Calculated properties

Calculations on Li replacing Cu in ZrRh$_2$Cu in Fm$\bar{3}$m (on 1 of 8 sublattice sites) with r²SCAN yield a substitution energy E$_{sub}$ of -0.5 eV. Calculations on Sc$_3$RuPd$_2$ (110) in P4/mmm (9.1 Å thick) with r²SCAN yield a calculated E$_{gap}$ of 0.0 eV. With HSE06, we obtain for a neutral V interstitial in Ta6NbVC4 in P3m1 (48-atom cell) a calculated energy separation between the highest filled and lowest empty states of 0.000 eV. Calculations on the (001) surface of FeCo4Ni7 in P-1 (18.0 Å film) with LDA yield a WF of 5.2 eV. Calculations on palmierite-type Sr$_3$V$_2$O$_8$ with LDA yield a calculated largest E$_g$ near the Fermi energy of 3.605 eV and a calculated energy separation between the highest filled and lowest empty states of 3.605 eV. In experiments on Sr3V2O8 (R-3m), the band gap is 3.45 eV (powder, 295 K, UV-visible diffuse reflectance). With r²SCAN, we obtain for the (001) surface of Rb2TlBr3 in Immm (7.2 Å film) a CBM depth below vacuum of 1.0 eV. Calculations on Sn replacing As in LaAuAs in P6$_3$/mmc (on 1 of 8 sublattice sites) with vdW-DF-cx (remark: doubtful: it includes the strain energy of another functional's geometry) yield a substitution energy E$_{sub}$ of 0.5 eV. Calculations on ordered Mg$_{0.5}$Hg$_{0.5}$Te in I$\bar{4}$2d with N12 yield a CBM effective mass of 0.08 m_e. Calculations on La$_2$Ni$_2$SbP in P$\bar{6}$m2 with r²SCAN yield a density of electronic states g(E) within roughly 0.4 eV on either side of the Fermi level of 0.522 states/eV per atom. With r2SCAN+D3(BJ), we obtain for ScCl in R$\bar{3}$m a lattice parameter along the a axis of 3.498 Å, a cell parameter along the c axis of 26.29 Å, a density ρ of 2.876 g cm⁻³, a mean nearest-neighbor separation of 2.567 Å and an average spacing between adjacent layers of 8.762 Å. Experiment gives ScCl (R-3m) a = 3.473, c = 26.71 Å (single crystal, X-ray diffraction). Calculations on Ti$_4$FeRh (101) in P4/mmm (8.6 Å thick) with r2SCAN+rVV10 yield a calculated E$_{gap}$ of 0.0 eV. With r2SCAN+rVV10, we obtain for Co replacing Se in β-GaSe (on 1 of 16 sublattice sites) (remark: doubtful: it includes the strain energy of another functional's geometry) a substitution energy E$_{sub}$ of 4.3 eV. With r2SCAN+D3(BJ), we obtain for PtSnS4 in C2/m a K$_0$ of 46 GPa. With r2SCAN+D3(BJ), we obtain for Os$_3$O$_6$BrCl$_5$ in Fmm2 an average Br nearest-neighbor distance of 2.486 Å. With rVV10, we obtain for Pt$_2$Ni (001) in I4/mmm (22.0 Å thick) a WF of 5.8 eV. Calculations on RuSbP in Pmn21 with GGA-PBEsol yield a lowest zone-center optical phonon frequency (negative if imaginary) of 94.50 cm⁻¹. With r²SCAN, we obtain for a neutral In antisite on the Pt site in SrMg$_2$PtIn in I4mm (calculated in a cell of 25 atoms) a density of electronic states g(E) within roughly 0.4 eV on either side of the Fermi level of 0.502 states/eV per atom. With rVV10, we obtain for an isolated sheet of ZrP$_2$O$_6$F$_2$ in P$\bar{3}$m1 (number of layers: 1) a CBM depth below vacuum of 3.9 eV. With PET-MAD-S 1.6 (machine-learned potential), we obtain for Sc4Au3Sn in R-3m a stiffness matrix element C44 of 29.52 GPa, a polycrystalline Poisson's ratio ν (Hill average) of 0.361, a v$_L$ (polycrystal) of 3.708 km/s, a v$_t$ (polycrystal) of 1.728 km/s and an elastic Debye temperature θ$_D$ of 212.5 K. Calculations on ordered Sb$_2$Se$_{1.5}$Te$_{1.5}$ (010) in Immm (12.1 Å thick) with HISS (remark: doubtful: it includes the strain energy of another functional's geometry) yield a surface formation energy of 0.0 J m-2. Calculations on Ca$_3$Ir$_2$Zn$_3$ (001) in Cmcm (7.4 Å thick) with GGA-PBEsol yield a density of electronic states g(E) within roughly 0.2 eV on either side of the Fermi level of 0.192 states/eV per atom. Calculations on MgPd$_5$Al$_4$ in P4/mmm with HSE06 (remark: doubtful: it includes the strain energy of another functional's geometry) yield a heat of formation of -1.0 eV/atom. Calculations on a neutral Sb vacancy (3-fold site) in Sb3O4Cl in P2/c (32-atom cell) with r²SCAN yield a mean radial shift ⟨Δr⟩ of the defect's first neighbours (negative if inward) of 0.309 Å and a maximum host-atom displacement of 1.319 Å. With HSE06, we obtain for P replacing S in CoTeS$_2$ in R$\bar{3}$m (P doping level: 7.14%) (remark: doubtful: the cells may differ in a second way, such as a distortion that only some of them made, so their differences needn't come from the stated change) a density of electronic states g(E) within roughly 0.4 eV on either side of the Fermi level of 0.181 states/eV per atom.